Calculated properties

Compound & Space group & Case & Functional & Remark & Result & experimental value \\
\hline
Li$_2$TaNbO$_6$ & R$\bar{3}$ & (11$\bar{2}$0) slab, 7.8 Å thick & SevenNet-l3i5 (machine-learned potential) & - & surface energy 1.07 J/m² & - \\
HfSnSSe3 & P3m1 & Cl substituting for S, 1 in 4 & LDA & doubtful: it includes the strain energy of another functional's geometry & substitution energy -0.57 eV & - \\
PdNiGeSi & Pmn2$_1$ & (010) slab, 5.7 Å thick & r2SCAN & - & work function 4.84 eV & - \\
2H-CuAlO$_2$ & P6$_3$/mmc & - & PBE & - & volume 10.3 Å³ per atom & volume 9.99 Å³/atom (diffraction) \\
W3MoS4Te4 & Pm & - & r2SCAN+D3(BJ) & - & mean distance from Te to its 3 nearest neighbours 2.707 Å & - \\
NbN & I4$_1$md & - & PET-OMat-S (machine-learned potential) & - & volume 11.1 Å³ per atom & NbN (Fm-3m): volume 10.57 Å³/atom (diffraction) \\
Ga3Al4As7 & Cm & - & PBE & - & lattice constant a 7.031 Å; lattice constant b 4.059 Å; lattice constant c 23.30 Å & - \\
Al2GaAs3 & P1 & - & PBE & - & mean electron mass 0.11 electron masses & - \\
α-quartz SiO$_2$ & P3$_1$21 & (0001) slab, 5.4 Å thick & HSE06@PBE & - & calculated smallest direct gap 5.543 eV & bulk SiO2 (P42/mnm): optical gap 8.75 eV (single crystal, 290 K, optical absorption threshold) \\
Mo$_4$S$_6$TeSe & Cm & - & HSE06 & - & calculated widest gap near the Fermi level 0.978 eV; calculated gap between filled and empty levels 0.978 eV & - \\
LaIrGe$_3$ & I4mm & As incorporated on the Ge sublattice ($\mathrm{As_{Ge}}$) (5-fold site), site fraction 1/15 & r2SCAN & - & lattice constant a 4.455 Å; lattice constant c 10.10 Å; mean distance from the doped site to its nearest neighbour 2.407 Å; change in volume per atom 0.280 % & - \\
MgCdAl4O8 & F-43m & neutral Mg-on-Al antisite, 28-atom cell & r2SCAN & - & mean outward shift of the defect site's first shell of neighbours 0.118 Å; largest shift of a host atom 0.164 Å & - \\
HfZrO$_4$ & Pban & neutral Zr-site vacancy ($\mathrm{V_{Zr}}$), 24-site supercell & PBE & - & net spin moment of the cell 4 μB; largest spin moment on one atom 0.570 μB & - \\
C & Fmmm & atomically thin sheet, 1-layer & rev-vdW-DF2 & - & cleavage energy 0.35 J/m² & - \\
PtK2Cl4 & P4/mmm, #123 & S_Cl, 1 in 16 & r2SCAN & - & lattice constant a 7.078 Å; lattice constant c 4.101 Å; mean distance from the doped site to its nearest neighbour 2.208 Å; change in volume per atom 0.616 % & - \\
VPtNi & Imm2 & - & PBE & - & lattice constant a 2.689 Å; lattice constant b 3.657 Å; lattice constant c 8.026 Å & - \\
NaCl-type CdSe & - & - & PBE & - & bulk modulus 61 GPa & bulk modulus 74 GPa (6-coordinate, high-pressure phase) \\
W$_4$Se$_3$Te$_5$ & Pm & - & PBE+D3(BJ) & - & energy of formation -0.20 eV per atom & - \\
CoRuPt2Ni4Si8 & Cm & - & PBEsol & - & calculated band gap 0.00 eV & - \\
VO$_2$(R) & - & Bi incorporated on the vanadium sublattice ($\mathrm{Bi_{V}}$), 25% Bi doping & PBEsol & - & density of states within about 0.4 eV of the Fermi level 0.431 states/eV per atom; spin polarisation near the Fermi level 76.66 %; net spin moment of the cell 2.007 μB; largest spin moment on one atom 0.833 μB & - \\
MgAl2 & I4/mmm & neutral Al vacancy, 27-atom cell, Mg-rich & PBE & - & defect formation energy 0.70 eV & - \\
KCl & - & (110) film, about 11 Å thick, with Rb for the outermost K & PBE0@PBE & - & calculated band gap 6.23 eV & - \\
MgO & - & neutral F at an interstitial site ($\mathrm{F_{i}}$), 32-site supercell & HSE06@PBE & doubtful & calculated widest gap near the Fermi level 3.480 eV & undoped MgO (Fm-3m): band gap 7.83 eV \\
Co$_3$Pd$_2$ & C2/m & - & MEAM (force field) & - & shear modulus (Hill average) 126.7 GPa; Young's modulus (Hill average) 330.1 GPa; Poisson's ratio (Hill average) 0.303; longitudinal speed of sound in a polycrystal 6.610 km/s; transverse speed of sound in a polycrystal 3.517 km/s; elastic Debye temperature 502.3 K & - \\